Computed values

Substitutional Hf on the Zr site in Al3Pd4Zr (R-3m) (on 1 of 4 sublattice sites) was studied in r²SCAN, where its density of states within about 0.4 eV of the Fermi energy equals 0.480 states/eV per atom.
P substituting for S in Zr3SSe4Te (P3m1) (1 in 4) was studied in PET-OMAD-S (machine-learned potential) (remark: doubtful: it includes the strain energy of another functional's geometry), where its substitutional energy equals 1.80 eV.
Within r²SCAN+rVV10, CrNa3O4 (I-42m) is found to have a maximum spin magnetic moment on a single atom of 0.826 Bohr magnetons.
Within PET-OMat-S (machine-learned potential), Hf2TaW3Sn2 (Cm) is found to have a V/N of 19.3 Å3/atom.
Al4Ni3Pt(100) surface (I4/mmm) (6.2 Å thin film) was studied in r²SCAN (remark: doubtful), where its density of states within about 0.2 eV of the Fermi energy equals 0.413 states/eV per atom.
Within HISS, Al2PAs (I-42d) is found to have a calculated E_g of 2.47 eV.
Within HSE06, rhombohedral Ni3C is found to have a density of states within about 0.4 eV of the Fermi energy of 0.358 states/eV per atom.
The (010) surface of Ni2SeTe2 (P-1) (10.6 Å film) was studied in PBEsol, where its work function Φ equals 4.91 eV.
Within r²SCAN, a neutral Pt vacancy (site 1 of 5) in VPt12Au3 (P4/mmm) (32-atom cell) is found to have an average nearest-neighbor outward relaxation at the defect site of -0.074 angstrom and a greatest distance moved by any host atom of 0.115 angstrom.
Neutral H at an interstitial site in Al3Ga4InP8 (P-4m2) (32 atoms/cell) was studied in r²SCAN+D3(BJ)-ATM, where its calculated maximum gap around the Fermi energy equals 0.696 eV and its calculated HOMO-LUMO energy gap ΔE_HL equals 0.000 eV.
TaNbSn4 (I4/mcm) was studied in PBEsol+SOC, where its density of states within about 0.4 eV of the Fermi energy equals 0.594 states/eV per atom.
A (010) film of MoPt2Si2Ge (about 9 Å thick (on the ordered crystal's own axes), with Ni for the outermost Si) was studied in PBEsol, where its work function Φ equals 4.74 eV.
The neutral Hf self-interstitial in In3Hf5 (P63/mcm) (supercell of 32 atoms, under indium-rich conditions) was studied in SCAN (remark: doubtful: it includes the strain energy of another functional's geometry), where its formation energy equals 1.94 eV.
Substitutional Bi on the Ni site in wolframite-type MoNiO4 (on 1 of 4 sublattice sites) was studied in LDA (remark: not the ground state), where its net magnetic moment of the simulation cell (spin only) equals 5.001 Bohr magnetons and its maximum spin magnetic moment on a single atom equals 1.357 Bohr magnetons.
Substitutional Cd on the Ga site in a sheet of GaHgTeI (on 1 of 9 sublattice sites) was studied in LDA (remark: doubtful), where its work function Φ equals 5.30 eV.
A 2D slab of Sb2Te5 (C2/m) (1 monolayer) was studied in LDA (remark: doubtful: it includes the strain energy of another functional's geometry), where its ΔE_f equals 0.16 eV atom⁻¹.
TmCo2B2C (I4/mmm) was studied in PET-OMat-S (machine-learned potential), where its ΔE_f equals -0.48 eV atom⁻¹.
ZrS2(001) surface (Fd-3m) (12.9 Å thin film) was studied in HISS (remark: doubtful: it includes the strain energy of another functional's geometry), where its surface energy γ equals 0.58 J/m2.
Within OFR2, UK2F6 (P-62m) is found to have a maximum spin magnetic moment on a single atom of 1.937 Bohr magnetons.
Within r²SCAN, RhRu3(100) surface (Imm2) (4.0 Å thin film) is found to have a density of states within about 0.2 eV of the Fermi energy of 1.628 states/eV per atom.
Within SG4, the (101) surface of Zr4ZnSb (P4/mcc) (8.6 Å film) is found to have a density of states within about 0.2 eV of the Fermi energy of 1.111 states/eV per atom.
A neutral Zn vacancy (6-fold site) in MgZn3Sn2O8 (Imm2) (28-atom cell) was studied in PBEsol (remark: doubtful: the moment doesn't fit the electron count, so bands are partly filled on this k-mesh), where its net magnetic moment of the simulation cell (spin only) equals 1.5 Bohr magnetons and its maximum spin magnetic moment on a single atom equals 0.292 Bohr magnetons.
Within rVV10, a neutral Si-on-Ni antisite (4-fold site) in LaNi2Si2 (P4/nmm) (30-atom cell) is found to have a density of states within about 0.4 eV of the Fermi energy of 0.533 states/eV per atom.
Within HSE06, Ga2V3(100) surface (P4/mbm) (13.0 Å thin film) (remark: doubtful: it includes the strain energy of another functional's geometry) is found to have a surface energy γ of 2.58 J/m2.
CaBa5 (P4/mmm) was studied in vdW-DF2 (remark: doubtful: it includes the strain energy of another functional's geometry), where its ΔE_f equals 0.02 eV atom⁻¹.
Within r²SCAN, RuMnCaSi2 (I-4m2) is found to have a ΔE_f of -0.64 eV atom⁻¹.
Within MACE-MPA-0 (machine-learned potential), CoZnTe2O6 (P21/c) is found to have a transverse acoustic velocity v_T in polycrystalline form of 2.490 km s⁻¹ and a θ_D from elastic constants of 356.3 K.
A neutral Pd vacancy defect (site 1 of 3) in Pd4SrSi (Pmma) (24-atom supercell, elemental reference states) was studied in PET-OMat-S (machine-learned potential), where its formation energy equals 1.52 eV.
Within BEEF-vdW, substitutional Fe on the vanadium site in V2HfSr3O9 (P-3m1) (on 1 of 4 sublattice sites) (remark: doubtful: it includes the strain energy of another functional's geometry) is found to have a substitutional energy of 3.86 eV.
Within PBEsol, a neutral P vacancy (site 4 of 4) in InAl2P3 (R3) (48-atom cell) is found to have a net magnetic moment of the simulation cell (spin only) of 1 Bohr magnetons and a maximum spin magnetic moment on a single atom of 0.067 Bohr magnetons.
Within HSE06, NiAs-type TiSe is found to have a density of states within about 0.4 eV of the Fermi energy of 0.455 states/eV per atom.
Within PBEsol, PtCaGe (P213) is found to have a V/N of 22.2 Å3/atom. When PtCaGe (Pnma) is measured, the volume is 19.59 Å³/atom (diffraction).